First-principles data

crystal, space group, system, measured, method, remark, result
MoIrPt8, P4/m, -, -, DFT-LDA, doubtful: it includes the strain energy of another functional's geometry, E_f -0.14 eV/atom
CuGeInS4, "I-4, #82", on the lattice of CuInSiS4, -, r2SCAN meta-GGA, -, "lowest optical phonon frequency at Γ (imaginary shown as negative) 85.24 cm^-1; orientationally averaged electronic relative permittivity εr,∞ 6.702; isotropically averaged refractive index n(λ → ∞) 2.589"
scandium sesquitelluride, "R-3c, #167", -, "Sc2Te3 (Fddd): volume = 29.41 Å³/atom (298 K, diffraction)", DFT (PBEsol), -, average volume per atom 29.2 Å3/atom
AgAuCu2, "P4/mmm, #123", -, -, OFR2, -, E_f 0.01 eV/atom
Al3Cu2, "P-3m1, #164", -, -, SCAN, -, N(E) within ~0.4 eV of EF 0.238 states/eV per atom
Nb2TaTi, "Pmmm, #47", -, -, DFT-LDA, -, E_f 0.02 eV/atom
BrFr3O, "P63/mmc, #194", -, -, r²SCAN+D3(BJ)-ATM, -, effective mass of electrons 0.29 m₀
Ag4TiY, "Cmmm, #65", -, -, HSE12s, -, calculated bandgap 0.00 eV
AgBTi, "Cmcm, #63", -, -, r2SCAN meta-GGA, -, N(E) within ~0.2 eV of EF 0.398 states/eV per atom
CSiY3, "Pm-3m, #221", -, -, r2SCAN meta-GGA, -, average volume per atom 22.0 Å3/atom
BIn3N5Sc, "R3m, #160", -, -, DFT-LDA, doubtful: it includes the strain energy of another functional's geometry, E_f -0.42 eV/atom
MoSi2-type AlAu2, "I4/mmm, #139", +2% biaxial strain in the (110) plane, -, r²SCAN+SOC, -, average volume per atom 16.5 Å3/atom
Rh2Ru4TaW, "C2/m, #12", -, -, r2SCAN meta-GGA, -, density 14.20 g/cm³; mean nearest-neighbour distance 2.719 Å; a 9.429 Å; unit-cell edge length b 5.438 Å; c-axis length 5.446 Å; angle between the a and c axes of the conventional cell 125.2 deg
C2SSeY4, "P-6m2, #187", -, -, DFT (PBEsol), -, C33 224.6 GPa; C44 75.59 GPa; Poisson's ratio (Voigt–Reuss–Hill average) 0.221; aggregate compressional wave velocity VP 6.248 km s⁻¹; polycrystalline shear wave velocity 3.739 km s⁻¹; θD^el 460.6 K
sodium hydroselenide, "P21/m, #11", -, NaHSe (phase not stated): formation enthalpy = -0.402 eV/atom (298 K), r2SCAN meta-GGA, -, E_f -0.71 eV/atom
Ga2S3Sb2Se2Te, "P1, #1", -, -, r2SCAN meta-GGA, -, E_f -0.42 eV/atom
ordered Zn0.625Hg0.375S, "P3m1, #156", -, -, PET-OMat-S (machine-learned potential), -, B0 59 GPa
Hf3S4Se2, "P3m1, #156", -, -, DD-RSH-CAM, -, calculated lowest direct band-gap energy E_dir 2.305 eV
AgAlC4N2P2, "Cmm2, #35", -, -, r2SCAN meta-GGA, -, "lowest optical phonon frequency at Γ (imaginary shown as negative) -25.81 cm^-1; orientationally averaged electronic relative permittivity εr,∞ 2.638; isotropically averaged refractive index n(λ → ∞) 1.624"
Zr3AuN, Pm-3m, -, -, DFT (PBEsol), -, B0 174 GPa
AgMg2Ti3, "P4/mmm, #123", -, -, r2SCAN meta-GGA, doubtful, orientationally averaged ρλ figure of merit 20.77 10⁻¹⁶ Ω m²; ρλ perpendicular to the c-axis 15.55 10⁻¹⁶ Ω m²; (ρλ)_c 63.20 10⁻¹⁶ Ω m²
MnTe2, P-3m1, -, MnTe2 (Pa-3): volume = 27.89 Å³/atom (diffraction), r²SCAN+rVV10, -, average volume per atom 26.3 Å3/atom
CaHfO6Sc2, "R-3, #148", -, -, DD-PBE0+SOC, -, calculated bandgap 7.24 eV
CdHgS4Zn2, "R3m, #160", -4.5% uniaxial strain along [11-20], -, MACE-MPA-0 (machine-learned potential), -, average volume per atom 22.9 Å3/atom